Simulation summary

Calculations on a nanosheet of In$_4$Ga$_2$Se$_5$S with DFT (PBEsol) (remark: doubtful) yield an electron affinity χ of 4.28 eV.
With DFT (PBEsol), we obtain for V$_2$GeO$_4$F$_2$ [Pnma] (-2% (100) biaxial strain) a mean atomic volume of 11.0 Å³/atom. In experiments on unstrained V2GeO4F2 (Pnma), the volume is 11.33 Å³/atom (diffraction).
Calculations on Zr2CN [C2/m] (+3.6% biaxial strain in the (001) plane) with DFT (r2SCAN) yield a calculated E$_g$ of 0.00 eV.
With PBEsol+D3(BJ), we obtain for GaAlTe$_3$ [C2/m] (remark: doubtful: it includes the strain energy of another functional's geometry) an E$_f$ of -0.20 eV atom⁻¹.
Calculations on Pb$_3$SnTe$_4$ [P4/mmm] (-2.4% (001) biaxial strain) with DFT (PBE) yield a mean atomic volume of 33.2 Å³/atom.
With PW91, we obtain for MnAu [Pm-3m] (using the MnHg cell parameters) a net magnetic moment μ of 0.00 μB/atom.
With WC, we obtain for LiLaSb$_2$ [P4/nmm] (remark: doubtful) a density of states within about 0.2 eV of the Fermi energy of 0.240 states/eV per atom.
With DFT (PBEsol), we obtain for TaCo$_3$ [Pm-3m] (using the FeCo$_3$ cell parameters) an average distance from each atom to its closest neighbor of 2.466 angstrom and an avg. NN distance at the Ta site (12 neighbors) of 2.466 angstrom.
Calculations on W$_2$TeO$_9$ [Cmmm] with MACE-MPA-0 (machine-learned potential) yield a softest optical mode frequency at q = 0 (negative if unstable) of -28.98 cm⁻¹.
Calculations on ordered Sn$_{0.5}$Si$_{0.5}$O$_2$ [Cmmm] with LDA+U yield a softest optical mode frequency at q = 0 (negative if unstable) of 135.8 cm⁻¹.
With MACE-MPA-0 (machine-learned potential), we obtain for ordered NiSe$_{0.25}$Te$_{0.75}$ [P-6m2] (remark: without LO-TO splitting) a top zone-centre optical mode of 201 cm⁻¹.
Calculations on rh-diindium trioxide with CHGNet 0.3.0 (machine-learned potential) yield a mean atomic volume of 13.3 Å³/atom. Experimentally, In2O3 (R-3c) has a volume of 12.61 Å³/atom (diffraction).
Calculations on PbZn$_2$ [P6$_3$/mmc] with TPSS (remark: doubtful: it includes the strain energy of another functional's geometry) yield an E$_f$ of 0.09 eV atom⁻¹.
Calculations on RuCoNiSi$_6$ [Imm2] with AM05 (remark: doubtful: it includes the strain energy of another functional's geometry) yield an E$_f$ of -0.50 eV atom⁻¹.
Calculations on rock-salt tin antimonide [Fm-3m] (+0.5% strain applied along the [001] axis) with DFT-LDA yield a softest optical mode frequency at q = 0 (negative if unstable) of 75.02 cm⁻¹.
With DFT (PBE), we obtain for Mg$_2$AsCl [R3m] (P = 2 GPa) a unit cell dimension a of 4.351 angstrom, a cell parameter along the c axis of 18.52 angstrom, a mass density of 2.608 g/cm³, an average distance from each atom to its closest neighbor of 2.521 angstrom and an avg. NN distance at the Cl site (4 neighbors) of 2.654 angstrom.
Calculations on LaCuOSe [P4/nmm] (+2% biaxial strain in the (001) plane, other dimensions held) with DFT (PBE) (remark: without LO-TO splitting) yield a top zone-centre optical mode of 404 cm⁻¹.
With DFT (PBE), we obtain for Nb$_3$ZrN$_4$ [Pm-3m] a mean atomic volume of 11.1 Å³/atom.
Calculations on ordered Hg$_{0.5}$Zn$_{0.5}$Al$_3$ [P4/mmm] (+2.4% (110) biaxial strain) with DFT (r2SCAN) yield a lattice strain perpendicular to the (110) planes of -2.681 %.
With PBE0, we obtain for HfSi$_3$O$_8$ [C2/m] (using the TiSi$_3$O$_8$ cell parameters) a calculated direct gap E$_g$,dir of 6.245 eV.
With PET-MAD-S 1.6 (machine-learned potential), we obtain for LaTiAl$_4$ [P6/mmm] (+4.5% strain along [11-20], no Poisson relaxation) an E(ε) − E(0) of 16.07 meV atom⁻¹ and a uniaxial tensile stress (negative in compression) of 5.329 GPa.
Calculations on Hf2VCN2 [Imm2] (-4.5% biaxial strain in the (010) plane) with PET-OMAD-S (machine-learned potential) (remark: not the ground state) yield an E(ε) − E(0) of 95.88 meV atom⁻¹ and an average in-plane stress (tensile positive) of -35.96 GPa.
With DFT (PBE), we obtain for W5MoN6 [Pmm2] (+0.75% shear strain between [010] and [001]) a density of states within about 0.4 eV of the Fermi energy of 0.493 states/eV per atom, an E(ε) − E(0) of 0.145 meV atom⁻¹ and a shearing stress of 0.612 GPa.
Calculations on ordered Sn$_{0.5}$Ge$_{0.5}$Se$_2$ [P2/m] (+3% biaxial strain parallel to (100), zero out-of-plane strain) with PBE+D3(BJ) yield an average distance from each atom to its closest neighbor of 2.657 angstrom, a shortest Ge–X distance (X in the first shell) of 2.639 angstrom and a longest Ge–neighbour distance in the first coordination sphere of 2.643 angstrom.